LAK run on lanthanum gold aluminum silicide (La3AuAl3Si2) (P-62m) finished: volume per atom = 23.2 Å³ per atom
r2SCAN meta-GGA run on lutetium aluminum gallium nitride (Lu6AlGaN2) (Fm-3m) finished: ρ_calc = 10.06 g/cc, nearest-neighbor distance averaged over all atoms = 2.487 Å, unit-cell parameter a = 9.187 Å, avg. NN distance at the Lu site (2 neighbors) = 2.297 Å
PBEsol on HSE06 bands + spin-orbit coupling run on aluminium monoxycarbide (Al2CO) (P-4m2) finished: mean mobility of electrons over crystal directions at 300 K = 518.4 cm2/V·s, μn (⊥ c, T = 300 K) = 318.4 cm2/V·s, μn (∥ c, T = 300 K) = 918.4 cm2/V·s, μh (300 K, directional average) = 61.61 cm2/V·s, hole mobility in the ab plane at 300 K = 86.82 cm2/V·s
r2SCAN meta-GGA run on Hf3BN2 (Immm), under biaxial strain of -2.25% in the (001) plane, other dimensions fixed finished: nearest-neighbor distance averaged over all atoms = 2.251 Å, distance from boron to the closest atom in its first coordination shell = 2.251 Å, longest B–X distance (X = first-shell neighbor) = 2.301 Å
DFT (PBEsol) run on Ti-Cu-Ga compound TiCu2Ga (P4/mmm) finished: volume per atom = 13.4 Å³ per atom
SevenNet-0 (machine-learned potential) run on hcp Au (P63/mmc), +0.5% uniaxial strain along [11-20] finished: volume per atom = 18.2 Å³ per atom [observed: unstrained Au (P63/mmc): volume 17.77 Å³/atom (diffraction)]
DFT (PBEsol) run on manganese cobalt germanide (Mn2CoGe) (F-43m) (remark: doubtful) finished: density of states within about 0.2 eV of the Fermi energy = 0.831 states/eV per atom, average band velocity magnitude at EF = 1.247 10⁵ m/s, spin polarisation near the Fermi level = 97.40 %, maximum local spin moment = 2.640 Bohr magnetons
DFT-LDA run on cadmium platinum antimonide (CdPt5Sb) (P4/mmm) finished: density of states within about 0.2 eV of the Fermi energy = 0.444 states/eV per atom
PET-OMAD-S (machine-learned potential) run on Ti2Ru3AgAl2 (P4/mmm) finished: ΔHf = -0.62 eV atom⁻¹
HSE06+D3(BJ) run on ZrHf2SeTe5 (P3m1), under an applied pressure of 4 GPa finished: calculated bandgap energy = 0.00 eV
PET-MAD-S 1.6 (machine-learned potential) run on V-In compound V2In (I4/mmm) finished: GH = 64.51 GPa, E_VRH = 168.1 GPa, C11 = 189.9 GPa, C12 = 133.3 GPa, C13 = 110.1 GPa, C33 = 193.8 GPa
HSE06 hybrid DFT run on Ti-Ni compound TiNi2 (Fd-3m), +1.6% [001] uniaxial strain (remark: without LO-TO splitting) finished: maximum zone-center phonon frequency (no LO-TO splitting) = 413 cm^-1
SG4 run on Mg-Sc-Sn compound Mg2ScSn (P4/mmm), under biaxial strain of +2.4% in the (001) plane, other dimensions fixed finished: lowest zone-center optical phonon frequency (negative if imaginary) = 137.0 cm^-1
DFT (PBEsol) run on Ba-Sr-Au compound BaSrAu2 (P4/mmm) finished: ΔHf = -0.66 eV atom⁻¹
DFT (PBEsol) run on MnBi2O6 (P-31m) (remark: not the ground state) finished: volume per atom = 12.4 Å³ per atom
DFT (PBEsol) run on Ti-V-Mn compound Ti2V3Mn (R-3m) finished: density of states within about 0.2 eV of the Fermi energy = 1.284 states/eV per atom, GH = 50.23 GPa, E_VRH = 137.9 GPa, C11 = 241.8 GPa, C12 = 134.4 GPa, C13 = 154.7 GPa
r2SCAN meta-GGA run on SnMg2GeO6 (R3) finished: lowest zone-center optical phonon frequency (negative if imaginary) = 175.8 cm^-1
DFT (PBEsol) run on Al-In compound AlIn3 (P6_3/mmc) finished: ρ_calc = 6.539 g/cc, nearest-neighbor distance averaged over all atoms = 3.171 Å, unit-cell parameter a = 6.431 Å, cell length c = 5.267 Å, mean interatomic distance between aluminum and its 12 nearest neighbouring atoms = 3.210 Å, mean interatomic distance between indium and its 12 nearest neighbouring atoms = 3.222 Å
DFT (PBEsol) run on Ru-Zn-Ga compound Ru3ZnGa2 (P4/mmm) finished: lowest zone-center optical phonon frequency (negative if imaginary) = 114.2 cm^-1
vdW-DF3-opt2 run on Ca2AuP (Fm-3m) finished: B0 = 60 GPa
HISS+SOC run on Ba2InPO6 (Fm-3m) finished: me* = 0.29 m_e
Stillinger-Weber (force field) run on Zn8S7Se (P3m1) finished: volume per atom = 20.2 Å³ per atom
DFT-LDA run on potassium zirconium fluoride (KZrF5) (Immm), biaxially strained by -1.5% in the (001) plane finished: volume per atom = 18.0 Å³ per atom [observed: unstrained KZrF5 (P-1): volume 13.64 Å³/atom (293 K, diffraction)]
B1WC run on digallium trisulfide (Ga2S3) (Imm2), biaxially strained by +0.5% in the (001) plane finished: calculated minimum direct band gap = 2.645 eV [observed: unstrained Ga2S3 (Cc): band gap 2.8 eV]
rev-vdW-DF2 run on Zr-Zn-In compound Zr3Zn2In (P4/mmm) finished: density of states within about 0.4 eV of the Fermi energy = 0.812 states/eV per atom
DFT-LDA run on lanthanum ruthenium selenide (La2RuSe) (R-3m) finished: ΔHf = -0.89 eV atom⁻¹
r2SCAN meta-GGA run on AlGa2NO7 (Cm) finished: avg. NN distance at the N site (4 neighbors) = 1.556 Å
PET-OMat-S (machine-learned potential) run on Zr-Sc-Fe-Pd compound ZrSc3Fe2Pd2 (I4mm) finished: vt (polycrystal) = 2.571 km s⁻¹, θD^el = 335.1 K
MS-PBEl run on Pt2P3N (P2_1) finished: ΔHf = -0.33 eV atom⁻¹
DFT (PBEsol) run on manganese germanium nitride (MnGeN2) (P6_3/mmc) (remark: without LO-TO splitting) finished: maximum zone-center phonon frequency (no LO-TO splitting) = 692 cm^-1
DFT (PBEsol) run on Zn2CsBO3Cl2 (R32), biaxially strained by -1% in the (0001) plane finished: E_strain = 1.386 meV per atom, mean in-plane normal stress in the tension-positive convention = -0.977 GPa
DFT (PBEsol) run on Mg2Cd3HgS6 (P3m1) finished: harmonic mean of the directional hole effective masses = 0.361 m_e, GH = 17.28 GPa, E_VRH = 47.26 GPa, C11 = 89.44 GPa, C12 = 48.66 GPa